Calculated properties

According to r²SCAN, orthorhombic LaNiO3 (Pnma) has a volume per atom of 11 Å3/atom. Experimentally, LaNiO3 (R-3c) has a volume of 11.25 Å³/atom (diffraction).
At the r²SCAN level, rhombohedral Li3Ta5V3Fe3Co5Si8 (20-25) (R3m) (NSP calculation) (remark: may be polar) shows an E_surf of 2.5 J/m2.
At the r2SCAN+rVV10 level, cubic CsRb2Ga6Ge7As4 (F-43m) shows a volume per atom of 24 Å3/atom.
At the r²SCAN level, trigonal strontium metaniobate (P-31m) shows a magnetization M of 0.0 μ_B/atom.
According to PBEsol, with faces that a learned potential relaxed and DFT didn't, orthorhombic dipotassium tetrafluoroberyllate (Pnma) has a formation energy of a 5 nm nanoparticle from MLIP-relaxed slabs (no DFT relaxation) of -3.033 eV atom⁻¹.
According to r2SCANh, trigonal Y6Ge2RuS14 (P3) has a calculated Eg (direct) of 2.19 eV, a calculated band-gap energy (incl. SOC) of 2.11 eV, a ρ of 4.23 g/cm^3 and a decomposition energy ΔEd (compound minus competing phases) of 14 meV per atom.
According to r²SCAN, orthorhombic Mn6Si5 (Ibam) has a G of 94 GPa and an elastic modulus (E) of 235 GPa.
According to an estimate of Ce³⁺'s light (r2SCAN+U ΔSCF and a learned potential's force constants), Rb2SrHfO4 (P2/c) has a Ce(III) luminescence Stokes shift (est.) of 0.31 eV and a predicted full width at half maximum of each of the two Ce³⁺ emission sub-bands at 300 K of 234 meV.
At the r2SCAN+rVV10 level, tetragonal Na2ThCl6 (P4_2/mnm) shows a volume per atom of 29 Å3/atom.
At the HSE level, CaMg15O16 (Pmmm) shows a ΔHf of -2.8 eV atom⁻¹.
At the r²SCAN level, the (110) surface of PdCd15Ge8Si8P32 (P-4) shows an E_surf of 0.8 J/m2.
At the HSE level, monoclinic Si2O3Se (Cm) shows a calculated Eg (direct) of 5.10 eV and a calculated band-gap energy (incl. SOC) of 5.05 eV.